Computed values

WC gives NiLa$_2$SiTe$_6$ (P4/mmm, No. 123) a V/N of 28.2 Å^3/atom. PBEsol predicts that AlNiReLu (F$\bar{4}$3m, No. 216) (+1.2% biaxial strain in the (001) plane) has a V/N of 15.6 Å^3/atom. PBEsol predicts that Al$_7$InN$_8$ (P3m1, No. 156) (+2% biaxial strain in the (10-10) plane) has a V/N of 11.3 Å^3/atom. r²SCAN+D3(BJ) predicts that KLiTe (P4/nmm) has a V/N of 29.2 Å^3/atom. As measured, it has a volume of 30.12 Å³/atom (diffraction). PBE+D3(BJ) predicts that zinc-blende CdS (F$\bar{4}$3m, No. 216) has a V/N of 24.9 Å^3/atom. Experimentally, it has a volume of 24.81 Å³/atom (diffraction). SCAN gives rock-salt LiBr (Fm-3m) a V/N of 20.6 Å^3/atom. Experimentally, LiBr (Fm-3m) has a volume of 20.81 Å³/atom (diffraction). r2SCAN gives BN (F-43m) (+2.4% uniaxial strain along [110]) a V/N of 6.0 Å^3/atom. When unstrained BN (F-43m) is measured, the volume is 5.91 Å³/atom (diffraction). PBE+D3(BJ) gives Ta$_3$SeI$_7$ (P6$_3$mc, No. 186) (at 2 GPa) a V/N of 28.4 Å^3/atom. MACE-MPA-0 (machine-learned potential) gives W3Mo5N8 (P3m1) (at 2 GPa) a V/N of 9.9 Å^3/atom. SCAN predicts that AlIn$_4$P$_4$As (Imm2, No. 44) has a V/N of 24.9 Å^3/atom. PBEsol+D3(BJ) predicts that diaspore (HAlO2) (Pnma) has a V/N of 7.2 Å^3/atom. When it is measured, the volume is 7.38 Å³/atom (diffraction). PBEsol gives TaBaO$_3$ (Pm$\bar{3}$m, No. 221) a V/N of 13.6 Å^3/atom. PET-OMAD-S (machine-learned potential) gives SnCd$_4$GeSi$_2$N$_8$ (P1, No. 1) a V/N of 13.0 Å^3/atom. PBEsol predicts that Al$_8$Fe$_4$Gd (I4/mmm, No. 139) has a V/N of 14.2 Å^3/atom. MACE-MPA-0 (machine-learned potential) gives TaFePb$_2$O$_6$ (Fm$\bar{3}$m, No. 225) (at 4 GPa) a V/N of 13.0 Å^3/atom. PBE predicts that Cr$_{13}$Er$_3$Mg$_2$ (R$\bar{3}$m, No. 166) has a V/N of 15.1 Å^3/atom. r2SCAN gives Nb$_3$TaC$_4$ (C2/m, No. 12) (at 3 GPa) a V/N of 11.1 Å^3/atom. PET-OMAD-S (machine-learned potential) predicts that SnNi$_4$Hf (F$\bar{4}$3m, No. 216) (-1% biaxial strain in the (001) plane) has a V/N of 13.1 Å^3/atom. PET-OMat-S (machine-learned potential) predicts that SnAuCuPd (Pmm2, No. 25) has a V/N of 16.8 Å^3/atom. r2SCAN gives In$_2$BSb$_3$ (P$\bar{3}$m1, No. 164) (+1% biaxial strain in the (11-20) plane) a V/N of 24.6 Å^3/atom. MS2 predicts that FeGa4 (Im-3m) (remark: doubtful) has a V/N of 16.5 Å^3/atom. PBE gives Al$_3$Ga$_2$P$_2$As$_3$ (Imm2, No. 44) (-3% biaxial strain in the (100) plane) a V/N of 21.5 Å^3/atom. PBEsol predicts that Ti$_2$LaKO$_6$ (Pmm2, No. 25) has a V/N of 11.8 Å^3/atom. PET-OMat-S (machine-learned potential) predicts that Ta$_2$O$_5$ (Pmm2, No. 25) has a V/N of 12.8 Å^3/atom. Experiment gives Ta2O5 (Pmmm) a volume of 12.73 Å³/atom (diffraction).